Within HSE06+D3, C$_6$HCl$_2$N$_3$O$_6$ (space group C2, No. 5) (under 1.5 GPa pressure) is found to have a calculated smallest direct gap of 3.847 eV.
Cu$_3$AgCd$_2$Si$_2$Se$_4$Te$_4$ (space group C2, No. 5) was studied in r²SCAN+D4, where its calculated smallest direct gap equals 0.515 eV.
AlGaS$_2$Te (space group Pmm2, No. 25) (+1.5% shear deformation between [100] and [001]) was studied in SCAN0, where its calculated smallest direct gap equals 4.195 eV.
Within DFT (LDA), HfSnPtSe$_6$ (space group R3, No. 146) (under 4 GPa pressure) is found to have a calculated smallest direct gap of 0.771 eV.
Within DFT-HSE06, Mg$_2$CuGaSe$_4$ (space group I-4, No. 82) (under 6 GPa pressure) is found to have a calculated smallest direct gap of 2.645 eV and a median energy of the optical transitions of 7.077 eV.
Rb$_2$CuAuCl$_2$Br$_4$ (space group I4/mmm, No. 139) (under 0.5 GPa pressure) was studied in GW (G0W0 from HSE06), where its calculated smallest direct gap equals 1.232 eV.
Rb$_3$KCu$_2$Sb$_2$ (space group Pm, No. 6) (uniaxial [100] strain of -2.4%) was studied in DFT-r2SCAN, where its calculated smallest direct gap equals 1.366 eV.
CaO$_2$ (space group I4/mmm, No. 139) (under 12 GPa pressure) was studied in DD-RSH-CAM, where its calculated smallest direct gap equals 6.876 eV.
C5H4F2OS2 (space group C2/c) (+1.5% biaxial strain in the (100) plane) was studied in DFT (LDA), where its calculated smallest direct gap equals 3.285 eV.
Y3Lu3Ta2O14 (space group C2) was studied in DFT-HSE06, where its calculated smallest direct gap equals 5.251 eV.
Within TASK, C24H18N6 (space group P-1) is found to have a calculated smallest direct gap of 0.294 eV.
Within DFT-PBEsol, MgHg2Zn3Te6 (space group P3m1) (-2.4% biaxial strain in the (10-10) plane) is found to have a calculated smallest direct gap of 0.296 eV.
K$_2$Zn$_3$Cd$_5$P$_2$As$_4$ (space group Fmm2, No. 42) was studied in DFT-HSE06, where its calculated smallest direct gap equals 0.896 eV.
B-Ta$_2$O$_5$ was studied in sX-LDA, where its calculated smallest direct gap equals 4.470 eV. As measured, Ta2O5 (Amm2) has a band gap of 4.0 eV (powder, diffuse reflectance).
Within vdW-DF, Ca$_5$B$_3$O$_9$F (space group Cm, No. 8) is found to have a calculated smallest direct gap of 4.555 eV.
Within DFT-HSE06, Tl$_2$Cu$_2$HfSe$_4$ (space group C2/m, No. 12) is found to have a calculated smallest direct gap of 0.993 eV.
BaPtTeO$_6$ (space group P312, No. 149) was studied in DFT-HSE06, where its calculated smallest direct gap equals 3.906 eV.
Within evGW0@r²SCAN, GeIBr$_2$ (space group C2/m, No. 12) (under 1 GPa pressure) is found to have a calculated smallest direct gap of 4.810 eV.
Within HSE06@PBE, an isolated sheet of AgP$_2$BiSe$_6$ is found to have a calculated smallest direct gap of 2.491 eV.
ScInTe$_3$ (space group Cmc2$_1$, No. 36) was studied in HSE06+D3, where its calculated smallest direct gap equals 1.345 eV.
Li12As2BiP (space group Imm2) (-2.4% uniaxial strain along [010]) was studied in DFT-HSE06, where its calculated smallest direct gap equals 1.901 eV.
Within r²SCAN+D3(BJ), Sb$_2$AsS$_2$ (space group C2/m, No. 12) (+2.25% biaxial strain parallel to (001)) is found to have a calculated smallest direct gap of 0.468 eV.
Within DFT-HSE06, Pb$_4$Cd$_4$S$_7$Se (space group P3m1, No. 156) is found to have a calculated smallest direct gap of 1.732 eV.
ZrTiO$_4$ (space group P-42$_1$m, No. 113) (uniaxial [001] strain of +2%) was studied in GW (G0W0 from r²SCAN), where its calculated smallest direct gap equals 3.929 eV. Measurements on unstrained ZrTiO4 (alloy, Pbcn) find a band gap of 3.65 eV (diffuse reflectance at room temperature).